First-principles data

Compound & Space group & System & Method & Remark & top zone-centre optical mode [cm^-1] & experiment \\
\hline
Br1 Ca2 Cl3 & P3m1, no. 156 & - & PET-MAD-S 1.6+D3(BJ) (machine-learned potential) & without LO-TO splitting & 295 & - \\
titanium mononitride & - & - & DFT (PBEsol) & without LO-TO splitting & 536 & - \\
Cd1 S1 Se1 Zn1 & P3m1, no. 156 & uniaxially strained by -2.4% along [0001] & DFT (PBEsol) & without LO-TO splitting & 286 & - \\
As1 In3 P1 Sb1 & Imm2, no. 44 & - & DFT (PBE) & without LO-TO splitting & 273 & - \\
As1 Ga1 In1 P1 & P-4m2, no. 115 & biaxially strained by -1.2% in the (110) plane & GFN1-xTB (tight binding) & without LO-TO splitting & 363 & - \\
Sb1 Se3 & P4/mmm, no. 123 & +1.8% shear, axes [001] and [100] & PET-OMat-S (machine-learned potential) & without LO-TO splitting & 108 & - \\
O6 Pb2 Sn1 Ti1 & P4mm, no. 99 & - & DFT (PBEsol) & without LO-TO splitting & 730 & - \\
B3 Ca3 Li1 Mg1 N6 & R-3m, no. 166 & biaxially strained by +1.2% in the (0001) plane & DFT (PBEsol) & without LO-TO splitting & 1748 & - \\
LaSc & P4/mmm & +2% biaxial strain in the (001) plane & optB88-vdW & without LO-TO splitting & 154 & - \\
mercury thiogallate & I-4, no. 82 & keeping the HgGa₂Se₄ lattice & DFT (PBE) & without LO-TO splitting & 302 & - \\
Cu1 Ir1 La2 Sb4 & P-4m2, no. 115 & - & PET-OMat-S (machine-learned potential) & without LO-TO splitting & 178 & - \\
Ca4BiAs & I4mm & - & DFT (PBEsol) & without LO-TO splitting & 229 & - \\
rock-salt lead sulphide & - & uniaxially strained by +0.75% along [001] & DFT (PBE) & without LO-TO splitting & 58 & unstrained PbS (Fm-3m): highest zone-centre phonon 65 cm⁻¹ (at 300 K) \\
Au3 In2 Sn1 & C2/m, no. 12 & - & PET-OMat-S (machine-learned potential) & without LO-TO splitting & 147 & - \\
BaPbTi2O6 & P4mm & on the lattice of SrPbTi2O6 & DFT (PBEsol) & without LO-TO splitting & 774 & - \\
Se1 Te1 Zn2 & P3m1, no. 156 & ε_biax = +3% in the (0001) plane, all other strains zero & PBEsol+D3 & without LO-TO splitting & 208 & - \\